| Compound | Space group | Theory | Volume per atom [A^3/atom] | measured |
|---|---|---|---|---|
| tetragonal tantalum disilicide | I4/mmm | MACE-MPA-0 (machine-learned potential) | 14.6 | TaSi2 (P6422): volume = 14.47 Å³/atom (diffraction) |